First-principles data

Calculations on SrPdAuSi2 (I-4m2) (+2.4% uniaxial strain along [110]) with MACE-MPA-0 (machine-learned potential) (remark: without LO-TO splitting) yield a top optical phonon of 313 cm-1.

Calculations on LaSeO3Cl (P21/m) with LDA (remark: without LO-TO splitting) yield a top optical phonon of 828 cm-1.

Calculations on MoIr (P4/mmm) with GGA-PBEsol (remark: without LO-TO splitting) yield a top optical phonon of 171 cm-1.

Calculations on chalcopyrite AgGaSe2 (I-42d) with GGA-PBEsol (remark: without LO-TO splitting) yield a top optical phonon of 236 cm-1. Experiment gives it a highest zone-centre phonon of 252 cm⁻¹ (by infrared spectroscopy).

Calculations on CoNiAgIr (Pmm2) (lattice parameters set to CoNiAgCu values) with GGA-PBEsol (remark: without LO-TO splitting) yield a top optical phonon of 313 cm-1.

Calculations on Cs2NaIrCl6 (Fm-3m) (uniaxial strain ∥ [110]: -0.8%) with r²SCAN (remark: without LO-TO splitting) yield a top optical phonon of 328 cm-1.

Calculations on AgRuGa (Pmmm) with GGA-PBEsol (remark: without LO-TO splitting) yield a top optical phonon of 312 cm-1.

With MACE-MPA-0 (machine-learned potential), we obtain for Pb4CGe3 (P-4m2) (remark: without LO-TO splitting) a top optical phonon of 340 cm-1.

With AM05, we obtain for MgRh2CuB (P4/mmm) (remark: without LO-TO splitting) a top optical phonon of 675 cm-1.

Calculations on LaPtIn3 (I4mm) (+2% biaxial strain in the (001) plane) with PET-OMAD-S (machine-learned potential) (remark: doubtful: it relaxed to a cell whose proportions differ from the given one's by over 8%; without LO-TO splitting) yield a top optical phonon of 190 cm-1.

Calculations on LiCuAl2Se4 (I-4) with PET-MAD-S 1.6+D3(BJ) (machine-learned potential) (remark: without LO-TO splitting) yield a top optical phonon of 389 cm-1.

With HSE06, we obtain for Ag2Au (I4/mmm) (+1% (001) biaxial strain) (remark: without LO-TO splitting) a top optical phonon of 142 cm-1.

Calculations on WTi4 (C2/m) with r²SCAN (remark: without LO-TO splitting) yield a top optical phonon of 228 cm-1.

Calculations on Li4Co (I4/m) with GGA-PBEsol (remark: without LO-TO splitting) yield a top optical phonon of 397 cm-1.

With GGA-PBEsol, we obtain for Ra2YSbO6 (Immm) (on the lattice of Ra2YBiO6) (remark: without LO-TO splitting) a top optical phonon of 654 cm-1.

With r²SCAN, we obtain for AuIn4AlSe8 (P-42m) (remark: without LO-TO splitting) a top optical phonon of 358 cm-1.

With EAM (force field), we obtain for AuCu (I41/amd) (remark: without LO-TO splitting) a top optical phonon of 179 cm-1.

Calculations on Ca3InN (Pm-3m) with LDA (remark: without LO-TO splitting) yield a top optical phonon of 297 cm-1.

Calculations on Na3In3SeS5 (P31m) (at p = 0.5 GPa) with GGA-PBEsol (remark: without LO-TO splitting) yield a top optical phonon of 277 cm-1.

Calculations on Sb2S5 (C2/c) with LDA (remark: without LO-TO splitting) yield a top optical phonon of 328 cm-1.

With GGA-PBEsol, we obtain for AgIrS2 (R-3m) (remark: without LO-TO splitting) a top optical phonon of 423 cm-1.

With GGA-PBEsol, we obtain for TiFe3Al2 (P4/mmm) (remark: without LO-TO splitting) a top optical phonon of 360 cm-1.

With bond-order (force field), we obtain for zinc-blende CdTe (F-43m) (+1.6% uniaxial strain along [110], other dimensions held) (remark: without LO-TO splitting) a top optical phonon of 181 cm-1. Experimentally, unstrained CdTe (F-43m) has a highest zone-centre phonon of 141 cm⁻¹ (Raman scattering).

With PBEsol+D3, we obtain for SiCl3 (R-3) (at p = 8 GPa) (remark: without LO-TO splitting) a top optical phonon of 652 cm-1.

With PET-OMat-S (machine-learned potential), we obtain for MnCo2Pd (P4mm) (remark: without LO-TO splitting) a top optical phonon of 252 cm-1.

Calculations on CaMgZn2Al (I-4m2) (+1.5% (001) biaxial strain) with GGA-PBEsol (remark: without LO-TO splitting) yield a top optical phonon of 266 cm-1.

With GGA-PBEsol, we obtain for CaMo2O5 (Pmmn) (lattice parameters set to CaV2O5 values) (remark: without LO-TO splitting) a top optical phonon of 796 cm-1.

Calculations on CrCoNi2 (P4/mmm) with GGA-PBEsol (remark: doubtful; without LO-TO splitting) yield a top optical phonon of 284 cm-1.

With GGA-PBEsol, we obtain for K2NaOI (P4/mmm) (remark: without LO-TO splitting) a top optical phonon of 345 cm-1.

With PET-OMat-S (machine-learned potential), we obtain for HfTi2Au (P4/mmm) (lattice parameters set to HfZr2Au values) (remark: without LO-TO splitting) a top optical phonon of 175 cm-1.

Calculations on Ga2Al2P3As (P3m1) (lattice parameters set to Ga2Al2P3Sb values) with GGA-PBEsol (remark: without LO-TO splitting) yield a top optical phonon of 412 cm-1.

With rVV10, we obtain for SbO2At (Cmcm) (-1% (001) biaxial strain) (remark: without LO-TO splitting) a top optical phonon of 617 cm-1.